Computed values

CaCoSi2O6 pyroxene, -1% [010] uniaxial strain / PBEsol / magnetic moment: 0.30 Bohr magnetons per atom
Ba2ScTaO6 in Pmm2, biaxially strained by -3% in the (010) plane, cell otherwise fixed / PBEsol / energy difference ΔE with respect to the unstrained lattice: 36.42 meV atom⁻¹ / average in-plane stress (σxx + σyy)/2 (tensile > 0): -15.05 GPa
Th2N2Te in I4/mmm / SevenNet-0+D3(BJ) (machine-learned potential) / E_form: -1.91 eV atom⁻¹
Zr3MoN4 in Cmmm, +0.75% [010] uniaxial strain / PBEsol / d_max from N to its first coordination shell: 2.280 Å / average lateral strain: -0.117 %
Ga3B3N5As in P3m1 / PET-OMat-S (machine-learned potential) (remark: doubtful: it includes the strain energy of another functional's geometry) / E_form: -0.38 eV atom⁻¹
ordered Ta0.5Nb0.5B in R-3m / PBE / E_form: -0.64 eV atom⁻¹
sulvanite-type copper tantalum selenide, uniaxially strained by +2.4% along [111], zero transverse strain / r2SCAN / ε(0): 6.7
Sn3N4 (tin(IV) nitride) in I-43d / PBEsol / calculated electronic band gap: 0.31 eV; vs lab value: Sn3N4 (Fd-3m): band gap 1.6 eV (powder, soft X-ray absorption and emission spectroscopy)
Co2PI in R-3m / r2SCAN / density of states within about 0.2 eV of the Fermi energy: 0.633 states/eV per atom / average Fermi velocity: 2.695 10⁵ m/s
Pb2BiNbO6 in P4/mmm / PBE / E_form: -1.44 eV atom⁻¹
BaS (barium sulphide) in P63/mmc, +2.4% [1-100] uniaxial strain / PBE+D3 / V/N: 33.3 Å^3/atom; vs lab value: unstrained BaS (Fm-3m): volume 32.58 Å³/atom (diffraction)
Ce3HfO8 in P4/mmm / PBE / lattice parameter a: 3.786 Å / c-axis length: 10.78 Å / ρ: 7.811 g cm⁻³ / mean nearest-neighbour (NN) spacing: 2.308 Å / shortest O–X distance (X in the first shell): 2.259 Å / d_max from O to its first coordination shell: 2.773 Å